Calculated properties

With HSE06, we obtain for alpha-lead orthovanadate a calculated smallest direct band-gap energy E_g,dir of 4.08 eV and a calculated band gap with SOC of 3.89 eV.
With HSE06, we obtain for BaAu2SnSe4 (Pban) a calculated smallest direct band-gap energy E_g,dir of 2.02 eV and a calculated band gap with SOC of 1.89 eV.
With HSE06, we obtain for Cs2GaReN4 (I-4) a calculated smallest direct band-gap energy E_g,dir of 3.53 eV.
With r2SCAN, we obtain for rhombohedral scandium indium oxide ScInO₃ (R3̄) a calculated smallest direct band-gap energy E_g,dir of 4.08 eV.
Calculations on monoclinic B₂Cu₂S₃Se (C2) with HSE06 yield a calculated smallest direct band-gap energy E_g,dir of 2.54 eV and a calculated band gap with SOC of 2.53 eV.
With HSE06, we obtain for CdZnSn2O6 (R3) a calculated smallest direct band-gap energy E_g,dir of 3.10 eV and a calculated band gap with SOC of 3.03 eV.
With HSE06+D3, we obtain for rhombohedral aluminum sulfide (Al₂S₃) (R3m) a calculated smallest direct band-gap energy E_g,dir of 3.27 eV, a crystal density of 2.67 g/cm³ and an energy above the lowest-energy combination of other phases of 39 meV atom⁻¹. In the lab, Al2S3 (P61) shows a band gap of 4.1 eV. In the lab, Al2S3 (hexagonal, P63mc) shows a density of 2.37 g/cm³.
Calculations on triclinic magnesium niobium oxide MgNbO₃ (P1̄) with HSE06 yield a calculated smallest direct band-gap energy E_g,dir of 1.88 eV and a calculated band gap with SOC of 1.70 eV.
Calculations on monoclinic rubidium aluminum oxide Rb₃Al₁₁O₁₈ (Cm) with HSE06 yield a calculated smallest direct band-gap energy E_g,dir of 5.20 eV.
With r2SCAN, we obtain for trigonal S₃Se₄TeZn₈ (P3m1) a calculated smallest direct band-gap energy E_g,dir of 0.86 eV.
Calculations on Ba2AgTaO5 (Cmmm) with r2SCAN yield a calculated smallest direct band-gap energy E_g,dir of 2.22 eV.
Calculations on monoclinic O₇Si₄ (C2/c) with HSE06 yield a calculated smallest direct band-gap energy E_g,dir of 7.10 eV.
Calculations on monoclinic Ba₂Na₂O₆ (C2/m) with HSE06 yield a calculated smallest direct band-gap energy E_g,dir of 4.36 eV and a calculated band gap with SOC of 4.36 eV.
Calculations on pseudowollastonite (calcium metasilicate) (C2/c) with HSE06 yield a calculated smallest direct band-gap energy E_g,dir of 6.54 eV.
With HSE06, we obtain for orthorhombic gallium aluminum nitride GaAl₃N₄ (Pmn2₁) a calculated smallest direct band-gap energy E_g,dir of 4.96 eV. When Al0.75Ga0.25N (alloy, wurtzite, P63mc) is measured, the band gap is 5.25 eV (film, 300 K, deep-UV photoluminescence).
Calculations on BaO2 (P42/mnm) with r2SCAN yield a calculated smallest direct band-gap energy E_g,dir of 4.39 eV and a calculated band gap with SOC of 4.07 eV.
Calculations on pyrochlore O₃TaTl with HSE06 yield a calculated smallest direct band-gap energy E_g,dir of 1.98 eV, a calculated band gap with SOC of 0.93 eV, a crystal density of 9.50 g/cm³ and an energy above the lowest-energy combination of other phases of -49 meV atom⁻¹.
Calculations on trigonal Cd₅SeTe₄ (P3m1) with HSE06 yield a calculated smallest direct band-gap energy E_g,dir of 1.17 eV. When Cd5SeTe4 (alloy, F-43m) is measured, the band gap is 1.43 eV (photoluminescence).
With HSE06, we obtain for MgNiO3 (P-31c) a calculated smallest direct band-gap energy E_g,dir of 2.86 eV.
Calculations on monoclinic Ag₄Au₂Ga₃In₃O₁₂ (C2/m) with HSE06 yield a calculated smallest direct band-gap energy E_g,dir of 2.30 eV, a calculated band gap with SOC of 1.31 eV, a crystal density of 8.12 g/cm³ and an energy above the lowest-energy combination of other phases of 49 meV atom⁻¹.
With HSE06, we obtain for cubic lead zirconate (Pm3̄m) a calculated smallest direct band-gap energy E_g,dir of 3.48 eV, a calculated band gap with SOC of 3.10 eV, a crystal density of 8.06 g/cm³ and an energy above the lowest-energy combination of other phases of 100 meV atom⁻¹. In experiments on it, the density is 7.9826 g/cm³ (cubic perovskite, 520 K, X-ray density from lattice constant).
Calculations on tetragonal cesium thallium fluoride CsTl₃F₄ (P4/nmm) with r2SCAN+rVV10 yield a calculated smallest direct band-gap energy E_g,dir of 3.21 eV.
Calculations on Sb2TeSe2 (Pnma) with HSE06+D3 yield a calculated smallest direct band-gap energy E_g,dir of 0.98 eV, a calculated band gap with SOC of 0.83 eV, a crystal density of 6.45 g/cm³ and an energy above the lowest-energy combination of other phases of 22 meV atom⁻¹.
Calculations on triclinic barium aluminum thorium oxide BaAl₂ThO₆ (P1̄) with HSE06 yield a calculated smallest direct band-gap energy E_g,dir of 5.64 eV.
With HSE06, we obtain for zircon-type thorium germanate a calculated smallest direct band-gap energy E_g,dir of 5.99 eV.
With HSE06, we obtain for monoclinic zinc pyroarsenate (Zn₂As₂O₇) (C2/c) a calculated smallest direct band-gap energy E_g,dir of 4.17 eV.
With r2SCAN+rVV10, we obtain for LiBiS2 (Fd-3m) a calculated smallest direct band-gap energy E_g,dir of 2.35 eV.
With HSE06, we obtain for monoclinic potassium lithium copper arsenide K₄LiCuAs₂ (C2/m) a calculated smallest direct band-gap energy E_g,dir of 1.82 eV and a calculated band gap with SOC of 1.58 eV.
Calculations on orthorhombic F₃GaNa₂O₄Te (Imma) with HSE06 yield a calculated smallest direct band-gap energy E_g,dir of 3.42 eV.
With HSE06, we obtain for PCl3 (Pnma) a calculated smallest direct band-gap energy E_g,dir of 4.99 eV.
With HSE06, we obtain for orthorhombic lead gallium fluoride PbGaF₇ (Imma) a calculated smallest direct band-gap energy E_g,dir of 5.24 eV.
Calculations on orthorhombic tungsten molybdenum telluride W₈Mo₅Te₂₆ (Ama2) with HSE06 yield a calculated smallest direct band-gap energy E_g,dir of 1.48 eV and a calculated band gap with SOC of 1.17 eV.